Computed values

crystal, symmetry, case, method, result, experimental value
PbCs₂Cl₆, No. 225, gap: G0W0, the Bethe-Salpeter equation (on r2SCAN's bands), "BSE binding energy of the lowest singlet exciton 1.014 eV; splitting between the lowest singlet and the lowest bright exciton 416 meV; E(first non-dark singlet) − E(S1) 416 meV; total oscillator strength of the lowest bright exciton 0.62 per nm³; oscillator strength f of the lowest-energy bright exciton, maximized over light polarization 0.6 per nm³; singlet–triplet energy gap ΔEST 203.1 meV", -
cristobalite-type BPO4, I-4, -, the Bethe-Salpeter equation (on r2SCAN's bands), BSE binding energy of the lowest singlet exciton 1.386 eV; splitting between the lowest singlet and the lowest bright exciton 676 meV; singlet–triplet energy gap ΔEST 457.4 meV, -
PbGeF₆, No. 148, gap: HSE06, the Bethe-Salpeter equation (on r2SCAN's bands), "BSE binding energy of the lowest singlet exciton 1.486 eV; splitting between the lowest singlet and the lowest bright exciton 206 meV; total oscillator strength of the lowest bright exciton 8.12 per nm³; oscillator strength f of the lowest-energy bright exciton, maximized over light polarization 24.3 per nm³; singlet–triplet energy gap ΔEST 497.3 meV", -
lithium niobite (NbLiO₂), -, -, the Bethe-Salpeter equation (on r2SCAN's bands), "BSE binding energy of the lowest singlet exciton 0.181 eV; splitting between the lowest singlet and the lowest bright exciton 0.000 meV; E(first non-dark singlet) − E(S1) 0.000 meV; total oscillator strength of the lowest bright exciton 1.98 per nm³; oscillator strength f of the lowest-energy bright exciton, maximized over light polarization 3.0 per nm³; singlet–triplet energy gap ΔEST 56.3 meV", -
AuTlF₄, No. 127, gap: HSE06, the Bethe-Salpeter equation (on r2SCAN's bands), "BSE binding energy of the lowest singlet exciton 2.341 eV; splitting between the lowest singlet and the lowest bright exciton 1503 meV; total oscillator strength of the lowest bright exciton 1.04 per nm³; oscillator strength f of the lowest-energy bright exciton, maximized over light polarization 1.6 per nm³; singlet–triplet energy gap ΔEST 459.5 meV", -
PbFCl-type SrIF, -, -, the Bethe-Salpeter equation (on r2SCAN's bands), "BSE binding energy of the lowest singlet exciton 0.623 eV; splitting between the lowest singlet and the lowest bright exciton 117 meV; E(first non-dark singlet) − E(S1) 117 meV; total oscillator strength of the lowest bright exciton 6.79 per nm³; oscillator strength f of the lowest-energy bright exciton, maximized over light polarization 10.2 per nm³; singlet–triplet energy gap ΔEST 190.3 meV", -
NbAcO₄, No. 88, -, the Bethe-Salpeter equation (on r2SCAN's bands), "BSE binding energy of the lowest singlet exciton 1.384 eV; splitting between the lowest singlet and the lowest bright exciton 209 meV; total oscillator strength of the lowest bright exciton 0.35 per nm³; oscillator strength f of the lowest-energy bright exciton, maximized over light polarization 1.1 per nm³; singlet–triplet energy gap ΔEST 168.4 meV", -
CaB2O4, P21/c, -, the Bethe-Salpeter equation (on r2SCAN's bands), "BSE binding energy of the lowest singlet exciton 1.110 eV; splitting between the lowest singlet and the lowest bright exciton 17 meV; E(first non-dark singlet) − E(S1) 9 meV; total oscillator strength of the lowest bright exciton 0.34 per nm³; oscillator strength f of the lowest-energy bright exciton, maximized over light polarization 1.0 per nm³; singlet–triplet energy gap ΔEST 55.1 meV", -
AuRbF₄, No. 221, -, the Bethe-Salpeter equation (on r2SCAN's bands), BSE binding energy of the lowest singlet exciton 5.345 eV; E(first non-dark singlet) − E(S1) 2712 meV; singlet–triplet energy gap ΔEST 472.8 meV, -
CaB4O7, Pmn21, -, the Bethe-Salpeter equation (on r2SCAN's bands), "BSE binding energy of the lowest singlet exciton 1.397 eV; splitting between the lowest singlet and the lowest bright exciton 0.000 meV; E(first non-dark singlet) − E(S1) 0.000 meV; total oscillator strength of the lowest bright exciton 0.27 per nm³; oscillator strength f of the lowest-energy bright exciton, maximized over light polarization 0.8 per nm³; singlet–triplet energy gap ΔEST 38.4 meV", -
Hf₅Sc₂O₁₃, No. 1, gap: HSE06, the Bethe-Salpeter equation (on r2SCAN's bands), "BSE binding energy of the lowest singlet exciton 0.848 eV; splitting between the lowest singlet and the lowest bright exciton 193 meV; total oscillator strength of the lowest bright exciton 0.24 per nm³; oscillator strength f of the lowest-energy bright exciton, maximized over light polarization 0.7 per nm³; singlet–triplet energy gap ΔEST 36.1 meV", -
LaAgO2, R-3m, -, the Bethe-Salpeter equation (on r2SCAN's bands), "BSE binding energy of the lowest singlet exciton 0.564 eV; splitting between the lowest singlet and the lowest bright exciton 0.000 meV; E(first non-dark singlet) − E(S1) 0.000 meV; total oscillator strength of the lowest bright exciton 8.00 per nm³; oscillator strength f of the lowest-energy bright exciton, maximized over light polarization 12.0 per nm³", -
YCaNaF₆, No. 143, -, the Bethe-Salpeter equation (on r2SCAN's bands), "BSE binding energy of the lowest singlet exciton 1.649 eV; splitting between the lowest singlet and the lowest bright exciton 0.000 meV; E(first non-dark singlet) − E(S1) 0.000 meV; total oscillator strength of the lowest bright exciton 0.13 per nm³; oscillator strength f of the lowest-energy bright exciton, maximized over light polarization 0.4 per nm³; singlet–triplet energy gap ΔEST 117.0 meV", -
CI₆Cl₃, No. 8, gap: HSE06, the Bethe-Salpeter equation (on r2SCAN's bands), BSE binding energy of the lowest singlet exciton 0.525 eV; singlet–triplet energy gap ΔEST 368.6 meV, -
Be₂YLiF₈, No. 119, -, the Bethe-Salpeter equation (on r2SCAN's bands), BSE binding energy of the lowest singlet exciton 2.711 eV; splitting between the lowest singlet and the lowest bright exciton 154 meV; total oscillator strength of the lowest bright exciton 0.28 per nm³; singlet–triplet energy gap ΔEST 182.0 meV, -
ReNaO₄, No. 88, -, the Bethe-Salpeter equation (on r2SCAN's bands), "BSE binding energy of the lowest singlet exciton 2.566 eV; splitting between the lowest singlet and the lowest bright exciton 456 meV; E(first non-dark singlet) − E(S1) 170 meV; total oscillator strength of the lowest bright exciton 0.34 per nm³; oscillator strength f of the lowest-energy bright exciton, maximized over light polarization 1.0 per nm³; singlet–triplet energy gap ΔEST 457.1 meV", -
KClO₄·H₂O, No. 1, -, the Bethe-Salpeter equation (on r2SCAN's bands), "BSE binding energy of the lowest singlet exciton 2.530 eV; splitting between the lowest singlet and the lowest bright exciton 1113 meV; total oscillator strength of the lowest bright exciton 0.69 per nm³; oscillator strength f of the lowest-energy bright exciton, maximized over light polarization 2.1 per nm³; singlet–triplet energy gap ΔEST 717.8 meV", -
Pb₅As₃O₁₂Cl, No. 176, gap: HSE06, the Bethe-Salpeter equation (on r2SCAN's bands), "BSE binding energy of the lowest singlet exciton 0.385 eV; splitting between the lowest singlet and the lowest bright exciton 129 meV; E(first non-dark singlet) − E(S1) 0.000 meV; total oscillator strength of the lowest bright exciton 1.47 per nm³; oscillator strength f of the lowest-energy bright exciton, maximized over light polarization 2.2 per nm³; singlet–triplet energy gap ΔEST 114.9 meV", -
PtPbF₆, No. 148, gap: HSE06, the Bethe-Salpeter equation (on r2SCAN's bands), "BSE binding energy of the lowest singlet exciton 3.041 eV; splitting between the lowest singlet and the lowest bright exciton 2389 meV; total oscillator strength of the lowest bright exciton 0.18 per nm³; oscillator strength f of the lowest-energy bright exciton, maximized over light polarization 0.3 per nm³; singlet–triplet energy gap ΔEST 510.8 meV", -
NbTa₂Br₇, No. 139, gap: HSE06, the Bethe-Salpeter equation (on r2SCAN's bands), BSE binding energy of the lowest singlet exciton 0.452 eV; singlet–triplet energy gap ΔEST 76.0 meV, -
SnTl₂F₆, No. 164, gap: HSE06, the Bethe-Salpeter equation (on r2SCAN's bands), "BSE binding energy of the lowest singlet exciton 0.849 eV; splitting between the lowest singlet and the lowest bright exciton 0.000 meV; total oscillator strength of the lowest bright exciton 7.76 per nm³; oscillator strength f of the lowest-energy bright exciton, maximized over light polarization 11.6 per nm³", -
W₂LuRbO₈, No. 15, -, the Bethe-Salpeter equation (on r2SCAN's bands), "BSE binding energy of the lowest singlet exciton 1.113 eV; splitting between the lowest singlet and the lowest bright exciton 352 meV; E(first non-dark singlet) − E(S1) 159 meV; total oscillator strength of the lowest bright exciton 0.32 per nm³; oscillator strength f of the lowest-energy bright exciton, maximized over light polarization 1.0 per nm³; singlet–triplet energy gap ΔEST 340.7 meV", -
α-Al2O3, R-3c, gap: HSE06, the Bethe-Salpeter equation (on r2SCAN's bands), "BSE binding energy of the lowest singlet exciton 0.510 eV; splitting between the lowest singlet and the lowest bright exciton 0.000 meV; total oscillator strength of the lowest bright exciton 2.18 per nm³; oscillator strength f of the lowest-energy bright exciton, maximized over light polarization 6.5 per nm³", "exciton binding 0.13 eV (from a model of the critical points, by vacuum ultraviolet spectroscopy)"
KHSO₄, No. 4, gap: HSE06, the Bethe-Salpeter equation (on r2SCAN's bands), BSE binding energy of the lowest singlet exciton 1.572 eV; singlet–triplet energy gap ΔEST 332.2 meV, -